Simulation summary

compound & space group & system & method & remark & result & measured \\
\hline
Be₃Mg₂CdSe₆ & C2 & - & DFT (r2SCAN) & - & average electronic part of the relative permittivity 5.300; n∞ (orientational average) 2.302 & - \\
La₂Mn₂O₃Se₂ & I4/mmm & - & DFT (r2SCAN) & - & calculated lowest direct bandgap 1.587 eV & - \\
Li₂AlF₆ & P3̄m1 & - & DFT (PBEsol) & - & lowest ω_opt(Γ) (< 0 if imaginary) 25.00 cm⁻¹ & - \\
Mg2CdS3 & Cc & on the lattice of Mg2ZnS3 & DFT (PBEsol) & - & calculated lowest direct bandgap 2.739 eV & - \\
Pb₃SnS₄ & R3̄m & at 6 GPa & PET-MAD-S 1.6 (machine-learned potential) & without LO-TO splitting & highest Γ-point phonon frequency 271 cm⁻¹ & - \\
YSc₂AlN₄ & R3m & - & PET-OMAD-S (machine-learned potential) & without LO-TO splitting & highest Γ-point phonon frequency 673 cm⁻¹ & - \\
CsK3SSe & R3m & - & hybrid DFT (HSE06) & doubtful: it includes the strain energy of another functional's geometry & mixing energy relative to Cs₄SSe and K₄SSe in the R3̄m structure 19.79 meV atom⁻¹ & - \\
Ca₂SeF₂ & I4/mmm & - & DFT (PBEsol) & - & mean atomic volume 17.2 Å³/atom & - \\
RuGe2 & C2/m & - & LDA (VWN) & - & electronic DOS in a window of about ±0.2 eV centered on the Fermi energy 0.241 states/eV per atom & - \\
Sn₂CdO₂Cl₂ & C2/m & - & r2SCAN+rVV10 & - & ΔHf -1.39 eV atom⁻¹ & - \\
Y₄AsP₂Se & P2/m & - & DFT (r2SCAN) & - & shortest Se–neighbor distance in the first coordination shell 2.926 angstrom; distance from Se to its farthest first-shell neighbor 2.936 angstrom & - \\
SbSeO & I4/mmm & on the lattice of BiSeO & hybrid DFT (HSE06) & doubtful & calculated lowest direct bandgap 0.784 eV & - \\
BaIn2PbCl6 & R3 & - & WC & - & calculated lowest direct bandgap 3.129 eV & - \\
MgCl₂ & P4₂/mnm & - & hybrid DFT (HSE06) & - & ρ_calc 2.400 g/cc; mean nearest-neighbor separation 2.483 angstrom; cell length a 5.962 angstrom; length of lattice vector c 3.707 angstrom; mean bond length between the Mg site and its 6 nearest neighbours 2.510 angstrom & MgCl2 (hexagonal, R-3m): density = 2320 kg/m³, or 2.32 g/cm³ (298 K) \\
HfZr3Se6Te2 & P3m1 & -0.75% biaxial strain in the (0001) plane & HSE06+D3(BJ) & - & calculated VBM–CBM gap 0.00 eV & - \\
CaMg₂Sb₂ & P3̄m1 & - & DFT (PBEsol) & - & mean phonon thermal conductivity κph at a temperature of 300 K 5.209 W m-1 K-1; 300 K lattice thermal conductivity (LTC) transverse to the c axis 5.165 W m-1 K-1; κL along the c axis at 300 K 5.297 W m-1 K-1; average lattice thermal conductivity of the isotopically pure crystal at 300 K 5.267 W m-1 K-1 & thermal conductivity = 4.55 W/(m K) (polycrystal, 295 K, laser flash) \\
HgPbCl₆ & R3̄ & - & DFT (r2SCAN) & - & electron band mass 0.44 m_e & - \\
Sn3Ge4C & P3m1 & - & DFT (r2SCAN) & without LO-TO splitting & highest Γ-point phonon frequency 571 cm⁻¹ & - \\
WMoPt₄ & P4/mmm & - & DFT (PBEsol) & - & mean atomic volume 15.0 Å³/atom & - \\
SrBePH & P3m1 & - & hybrid DFT (HSE06) & - & ΔHf -0.82 eV atom⁻¹ & - \\
Ag₂HgSiS₂Se₂ & Fmm2 & - & PET-OMat-S (machine-learned potential) & - & lowest ω_opt(Γ) (< 0 if imaginary) 18.43 cm⁻¹ & - \\
MnAg2 & P4/nmm & on the lattice of TiAg2 & DFT (PBEsol) & - & lowest ω_opt(Γ) (< 0 if imaginary) 50.37 cm⁻¹ & - \\
D022 TaAl₃ & I4/mmm & -1.5% biaxial strain in the (100) plane & hybrid DFT (HSE06) & - & lowest ω_opt(Γ) (< 0 if imaginary) 172.3 cm⁻¹ & - \\
AlB2-type CrB₂ & - & +0.75% biaxial strain in the (11-20) plane & hybrid DFT (HSE06) & - & net magnetization 0.79 μB/atom & - \\
MgLuYAl & F4̄3m & - & DFT (PBEsol) & - & single-crystal elastic constant C44 65.57 GPa; Hill-averaged Poisson ratio 0.239; longitudinal sound velocity vl (polycrystalline) 4.447 km s⁻¹; transverse sound velocity vt of the polycrystalline aggregate 2.605 km s⁻¹; Debye temperature from elastic wave velocities 301.2 K & - \\
tetrataenite (NiFe) & - & +3% uniaxial strain along [100], other dimensions held & DFT (PBEsol) & - & electronic DOS in a window of about ±0.2 eV centered on the Fermi energy 0.653 states/eV per atom; mean Fermi velocity ⟨vF⟩ 4.419 10⁵ m/s; spin polarization around the Fermi energy -42.44 %; maximum site-projected spin moment 2.655 μB; stress along the uniaxial loading direction (positive for tension) 10.82 GPa & unstrained NiFe (alloy, Fm-3m): ordered moment = 2.6 μB (for Fe, neutron diffuse scattering) \\
CoPt₈ & I4/mmm & +1.5% biaxial strain in the (001) plane, other dimensions held & HSE03 & - & electronic DOS in a window of about ±0.2 eV centered on the Fermi energy 0.677 states/eV per atom; spin polarization around the Fermi energy -4.49 %; maximum site-projected spin moment 2.542 μB; elastic strain energy 10.30 meV atom⁻¹; average in-plane stress (σxx + σyy)/2 (tensile > 0) 7.161 GPa & - \\
MnAlSn & Pnma & +1.6% biaxial strain in the (001) plane & PBEsol+DMFT & - & maximum long-time d-shell magnetic moment in the paramagnetic phase 0.825 μB; maximum instantaneous local moment of a d shell 2.083 μB & - \\
Y2AuO2 & I4/mmm & - & DFT (LDA) & without LO-TO splitting & highest Γ-point phonon frequency 567 cm⁻¹ & - \\
Cd2SeTe & P3m1 & - & SG4 & - & mean atomic volume 31.2 Å³/atom & - \\
LiScSTe & P3m1 & - & LDA (VWN) & - & electron band mass 1.29 m_e & - \\
P & P2/m & +0.5% uniaxial strain along [010] & DFT (LDA) & - & electronic DOS in a window of about ±0.2 eV centered on the Fermi energy 0.042 states/eV per atom & - \\